1. In$_{2}$SSnTe$_{4}$ (space group P1): r²SCAN (remark: doubtful: it relaxed to a cell whose proportions differ from the given one's by over 8%) hole mass (harmonic mean over directions) 0.500 m_e, shear modulus (Hill average) 7.27 GPa, Young's modulus (Hill average) 18.45 GPa, highest zone-centre vibration of the computed cell 324.9 cm⁻¹, energy of mixing from In2SnS5 and In2SnTe5 in the P1 structure 4.037 meV/atom, Poisson's ratio (Hill average) 0.269
2. AuBrRb$_{2}$ (space group R-3m): GGA-PBEsol elastic constant C33 17.55 GPa, elastic constant C44 9.99 GPa, Poisson's ratio (Hill average) 0.296, longitudinal speed of sound in a polycrystal 2.095 km/s, transverse speed of sound in a polycrystal 1.127 km/s, elastic Debye temperature 109.1 K
3. BiO$_{6}$PbPt (space group P312): GGA-PBEsol formation energy -0.8 eV per atom
4. tetragonal YC2 (space group I4/mmm), +1% biaxial strain in the (001) plane: r²SCAN volume 14 Å³ per atom; vs experimental value: unstrained YC2 (I4/mmm): volume 13.95 Å³/atom (diffraction)
5. NbPt$_{3}$Ta (space group Cmcm): AM05 (remark: doubtful) density of states within about 0.2 eV of the Fermi level 0.618 states/eV per atom
6. Al$_{3}$CaFe$_{2}$ (space group P4/mmm): r²SCAN magnetic moment 0.8 μB per atom
7. CsSnI$_{3}$ (cesium tin triiodide) (space group I4/mcm): HSE (remark: without LO-TO splitting) highest zone-center phonon 112 cm⁻¹
8. Pb$_{6}$S$_{2}$Se$_{3}$Te (space group C2/m): HSE computed smallest direct gap 0.624 eV
9. AgCuGeSeTe$_{2}$ (space group P2$_{1}$): PET-OMat-S (machine-learned potential) formation energy -0.1 eV per atom
10. IrRhRuTa (space group Pmmm), with the lattice vectors of TaRuIrCo: r²SCAN density of states within about 0.2 eV of the Fermi level 0.642 states/eV per atom, mean Fermi velocity 5.374 10⁵ m/s, Drude plasma energy (mean over directions) 6.483 eV, resistivity times mean free path, ρλ (mean over directions) 7.568 10⁻¹⁶ Ω m²
11. AlF$_{6}$Sc (space group Fm-3m): DD-RSH-CAM computed band gap 14.8 eV
12. Bi$_{2}$Na$_{2}$O$_{2}$SSe (space group P4mm): rev-vdW-DF2 electron effective mass 0.24 electron masses
13. TaNbAsSb (space group Pmm2): HSE lowest optical phonon at the zone centre (negative if imaginary) 56.61 cm⁻¹
14. CdO$_{6}$Sr$_{2}$Te (space group Fm-3m), with the lattice vectors of Ba$_{2}$CdTeO$_{6}$: r²SCAN computed band gap 1.7 eV; vs experimental value: unstrained CdO6Sr2Te (P21/c): band gap 3.8 eV (powder, diffuse reflectance)
15. Pb2ZnSn3Se6 (space group C2/m): r²SCAN computed smallest direct gap 0.606 eV
16. hexagonal Fe$_{3}$Sn, -1% [1-100] uniaxial strain: HSE volume 15 Å³ per atom; vs experimental value: unstrained Fe3Sn (P63/mmc): volume 13.98 Å³/atom (diffraction)
17. Hg$_{6}$S$_{2}$SeTe$_{3}$ (space group P3m1): Stillinger-Weber (force field) volume 30 Å³ per atom
18. In$_{2}$S$_{3}$SeZn (space group Cm): r²SCAN mean distance from the In site to its 4 nearest neighbours 2.511 Å
19. In4GaAs2Bi3 (space group R3m): GGA-PBEsol bulk modulus 43 GPa
20. B2 CoGa, ε$_{biax}$ = +1% in the (111) plane: DFT-LDA (remark: without LO-TO splitting) highest zone-center phonon 258 cm⁻¹
21. Au$_{3}$Rh (space group Pm-3m): DFT-LDA (remark: doubtful: it includes the strain energy of another functional's geometry) formation energy 0.2 eV per atom
22. Mg5Li (space group P-62m): r²SCAN computed band gap 0.0 eV
23. Sb2Te3 (space group P21/m): r²SCAN formation energy -0.1 eV per atom; vs experimental value: Sb2Te3 (rhombohedral, R-3m): formation enthalpy -56.5 kJ/mol (298 K)
24. BiNa$_{2}$Te$_{4}$Y (space group P2/m): GGA-PBEsol volume 31 Å³ per atom
25. BCuHg$_{2}$S$_{4}$ (space group I-4): revTPSS (remark: doubtful: it includes the strain energy of another functional's geometry) formation energy -0.2 eV per atom
26. Cu$_{2}$NiP$_{4}$PtSr$_{4}$ (space group Imm2): PBEsol+DMFT largest lasting moment of a d shell in the paramagnet 0.084 μB, largest instantaneous moment of a d shell 0.925 μB, mass enhancement of the quasiparticles 1.126
27. L12 Pt3Ag (space group Pm-3m), +0.8% uniaxial strain along [001]: r²SCAN mean Fermi velocity 4.374 10⁵ m/s, energy relative to the unstrained cell 0.375 meV/atom, uniaxial stress, positive in tension 0.913 GPa
28. InB2As3 (space group Imm2): HSE computed smallest direct gap 0.825 eV
29. Mg$_{3}$BN$_{3}$ (magnesium boronitride) (space group P6$_{3}$/mmc), (11-20) in-plane biaxial strain of +1%, no out-of-plane cell relaxation: vdW-DF2 computed smallest direct gap 1.462 eV
30. CdS$_{2}$Zn (space group P4/mmm): DFT-LDA (remark: doubtful: the cell and its end members may not have kept one structure) energy of mixing from CdS and ZnS in the Fm-3m structure 56.15 meV/atom
31. Ag$_{2}$LaY (space group P4/mmm): GGA-PBEsol bulk modulus 66 GPa
32. AsB$_{2}$Bi$_{3}$Ga$_{2}$ (space group C2): r²SCAN density of states within about 0.2 eV of the Fermi level 0.014 states/eV per atom